Computed values

IrPd7 (space group Fm-3m) by MS0 -> computed E_g 0.00 eV
CrCoSe2 (space group P-31m) by BLYP -> computed E_g 0.00 eV
Pb3SSeTe (space group P3m1) by B1WC -> computed E_g 1.22 eV
CuB2O4 (space group C2/c) by LDA (remark: not the ground state) -> computed E_g 0.00 eV; vs experimental value: CuB2O4 (I-42d): optical gap 3.8 eV (onset of charge-transfer absorption; weaker crystal-field absorption at 1.35-2.5 eV)
La5AgS8 (space group F-43m) by B1WC -> computed E_g 3.10 eV
Y2In2S (space group R-3m), +1% biaxial strain in the (0001) plane by OFR2 -> computed E_g 0.00 eV
SrTaNO2 (space group P4mm) by r2SCAN (remark: doubtful: two programs disagree under PBEsol) -> computed E_g 1.72 eV; vs experimental value: SrTaNO2 (I4/mcm): optical gap 2.1 eV (powder, diffuse reflectance onset)
ordered Si0.5Ge0.25Sn0.25 (space group Cm), -0.5% uniaxial strain along [010] by HSE06 -> computed E_g 0.37 eV
ordered NaInTe0.5Se1.5 (space group C2), on the lattice of Ag2In2TeSe3 by HSE06 -> computed E_g 2.50 eV
La2Pd2O5 (space group P42/m), +1.5% shear strain between [001] and [110] by HLE17 -> computed E_g 1.26 eV
In2GeSTe2 (space group P3m1) by PBEsol -> computed E_g 0.00 eV
YPbGe (space group Pm) by r2SCAN -> computed E_g 0.00 eV
Cu3TaSe4 (space group P-43m), on the lattice of Cu3AsSe4 by GW (G0W0 from PBE) -> computed E_g 0.79 eV; vs experimental value: unstrained Cu3TaSe4 (P-43m): band gap 2.43 eV (powder, optical absorption)
InSiCN (space group P3m1) by sX-LDA -> computed E_g 2.21 eV
SrCa2SiCl2 (space group Immm), on the lattice of SrPb2SiCl2 by HSE06 -> computed E_g 0.31 eV
Pd3In (space group Pm-3m), -1% uniaxial strain along [001] by PBEsol+DMFT -> computed E_g 0.00 eV
TiIrRuSn (space group I-4m2) by HISS -> computed E_g 0.00 eV
ordered In0.25Al0.75N (space group P3m1), +2% uniaxial strain along [0001] by HSE06 -> computed E_g 2.37 eV
Ta2NbSi (space group Ama2) by HSE06 -> computed E_g 0.00 eV
B2NP (space group P3m1), +1.5% biaxial strain in the (11-20) plane by r2SCAN -> computed E_g 0.61 eV
Pd5InP (space group P4/mmm), on the lattice of Ni5InP by LDA -> computed E_g 0.00 eV
Sr2CdAgIn2 (space group Cm) by PBEsol -> computed E_g 0.00 eV
YZr2N3 (space group I4/mmm), +1% biaxial strain in the (001) plane, other dimensions held by HSE06 -> computed E_g 0.00 eV
BeCd2Se3 (space group P3m1) by r²SCAN+D3(BJ)-ATM -> computed E_g 1.42 eV
1T-GeS2 (space group P-3m1) by MS0 -> computed E_g 1.10 eV; vs experimental value: GeS2 (phase not stated): band gap 3.4 eV
GeC (space group P42/mnm), on the lattice of SiC by r2SCAN -> computed E_g 2.39 eV
RuSn2 (space group I4/mcm), +1% biaxial strain in the (110) plane by HISS -> computed E_g 0.00 eV
In2AsPSe6Te2 (space group P1) by vdW-DF-cx -> computed E_g 0.70 eV
AgCuAl2S4 (space group I-42m) by HSE06 -> computed E_g 2.64 eV
Ti2PdRhZn2In2 (space group P-4m2) by PBEsol -> computed E_g 0.00 eV
MgZnPbSnSe4 (space group P2/m) by HSE06 -> computed E_g 0.00 eV
TaN (space group Pm-3m), on the lattice of WN by r2SCAN -> computed E_g 0.00 eV; vs experimental value: unstrained TaN (ε, hexagonal, P-62m): band gap 0 eV (a metal, no gap)